Calculated properties

Crystal  Symmetry  System  experiment  Theory  Result
BiRbS₂  R-3m  -  band gap 1.36 eV (300 K, thermal gap)  HSE06  computed minimum vertical gap between the valence and conduction bands 2.44 eV; computed Eg (with SOC) 1.47 eV
BN  P6₃/mmc  -  BN (cubic (borazon), F-43m): density 3.45 g/cm³ (single crystal); BN (hexagonal (h-BN), P63/mmc): smallest direct gap 6.45 eV (film, doped, 300 K, photocurrent excitation spectroscopy)  HSE06  computed minimum vertical gap between the valence and conduction bands 6.11 eV; theoretical density 1.90 g/cc; decomposition energy ΔEd (compound minus competing phases) -1208 meV/atom
As₂S₃  R3c  -  As2S3 (phase not stated): smallest direct gap 2.9 eV (single crystal, optical absorption and reflectivity)  HSE06  computed minimum vertical gap between the valence and conduction bands 2.28 eV
Ta₃Ga₂InN₈  P4₃32  no spin  -  r2SCANh  computed minimum vertical gap between the valence and conduction bands 1.43 eV; theoretical density 9.11 g/cc
ordered In₀.₇₅Ga₀.₂₅Se₀.₂₅S₀.₇₅  P2₁/m  -  -  r2SCAN+rVV10  computed minimum vertical gap between the valence and conduction bands 2.04 eV
BeSr₄Si₃B₂O₁₄  P1  -  -  HSE06  computed minimum vertical gap between the valence and conduction bands 6.74 eV
Be₅C₂N₆  C222  -  -  HSE06  computed minimum vertical gap between the valence and conduction bands 4.32 eV; theoretical density 3.20 g/cc; decomposition energy ΔEd (compound minus competing phases) 452 meV/atom
Ge₁₃Si₄  Fd-3m  -  -  HSE06  computed minimum vertical gap between the valence and conduction bands 1.58 eV; computed Eg (with SOC) 1.57 eV; theoretical density 4.05 g/cc; decomposition energy ΔEd (compound minus competing phases) 43 meV/atom